Q: What does r²SCAN give for tetragonal La5Pd2Bi (I4/mcm)?
A: The magnitude of the Bi quadrupole coupling constant is 37.6 MHz and the highest NQR transition frequency for Bi is 6.26 MHz.

Task: estimate the r2SCAN+U result for monoclinic Cu3GeCl2F6 (C2/m).
Answer: copper 3d occupation number per atom 9.7, normalized first moment of the occupied Cu 3d projected density of states about E_F -2.20 eV, germanium 4s occupation number per atom 0.5, normalized first moment of the occupied Ge 4s projected density of states about E_F -9.89 eV, germanium 4p occupation number per atom 0.7 and normalized first moment of the occupied Ge 4p projected density of states about E_F -7.14 eV

Task: estimate the r2SCAN+U result for tetragonal FeHfTaO6 (P4_2nm).
Answer: iron 3d occupation number per atom 5.6, VBM-referenced center of mass of the occupied Fe 3d partial DOS -5.85 eV, hafnium 5d occupation number per atom 1.6, VBM-referenced center of mass of the occupied Hf 5d partial DOS -3.53 eV, tantalum 5d occupation number per atom 2.3 and VBM-referenced center of mass of the occupied Ta 5d partial DOS -3.96 eV

Measurements on RbGa3P6O20 (C2221) find a volume of 13.16 Å³/atom (298 K, diffraction).
Task: estimate the r²SCAN result for RbGa3P6O20 (C2221).
Answer: volume per atom 13.2 Å3/atom

Task: estimate the r2SCAN+rVV10 result for tetragonal Ca2Ge2Bi (P4/mbm).
Answer: density of states at the Fermi level 0.20 per eV per atom

Q: What does r²SCAN give for hexagonal Mg3IrCu2In3 (P-62m)?
A: The bulk modulus B_0 is 80 GPa.

Task: estimate the r²SCAN result for tetragonal La2ScPd2 (P4/mbm).
Answer: distance between nearest palladium atoms 2.91 Å, shortest La–Pd distance 2.98 Å and shortest Sc–Pd distance 3.06 Å

Q: What does r²SCAN give for In3GaN4 (Cm)?
A: The energy spacing of the two uppermost valence bands is 0.01 eV.

Task: estimate the r²SCAN result for tetragonal Y2MnNi3Ga4 (P-4m2).
Answer: elastic tensor component C11 134 GPa, elastic tensor component C12 92.7 GPa, elastic tensor component C13 95.0 GPa, elastic tensor component C33 150 GPa, elastic tensor component C44 51.8 GPa and elastic tensor component C66 44.5 GPa

Q: What does r2SCAN+rVV10 give for triclinic Ag3Br5 (P-1)?
A: The shortest Ag–Br distance is 2.52 Å and the distance between nearest bromine atoms is 2.58 Å.

Task: estimate the r²SCAN result for Y3Au3Al8 (C2/m).
Answer: bulk modulus B_0 99 GPa

Q: What does HSE06 give for monoclinic C24H12Cl4O8S8 (C2/m)?
A: The theoretical bandgap energy is 0.80 eV.

Task: estimate the r²SCAN result for Ca4PdAg3 (Pmm2).
Answer: 400–700 nm absorption cross section per volume of a sphere in water in the small-particle limit 39 μm²/μm³ and 700–1350 nm absorption cross section per volume of a sphere in water in the small-particle limit 6.4 μm²/μm³

Task: estimate the r²SCAN result for monoclinic Hf4CTe5 (C2/m).
Answer: Re ε_r at 633 nm wavelength 9.0 and absorptive part ε_2 of the complex permittivity for 633 nm light 7.8

Q: What does r2SCAN+U give for alpha-Sr2CrO4 (I4/mmm)?
A: The mean Bader effective charge Q_B of Sr is 1.59 e, the mean Bader effective charge Q_B of Cr is 2.06 e and the mean Bader effective charge Q_B of O is -1.31 e.

Task: estimate the r²SCAN result for monoclinic La7RhPt4 (Cm) (remark: metallic, and in good metals electrons carry most of the heat).
Answer: B/G ratio 3.69, longitudinal sound velocity v_L 3.00 km s⁻¹, speed of sound (transverse waves) 1.34 km s⁻¹, average sound velocity 1.51 km s⁻¹, θ_D 146 K and κ_min 0.33 W m⁻¹ K⁻¹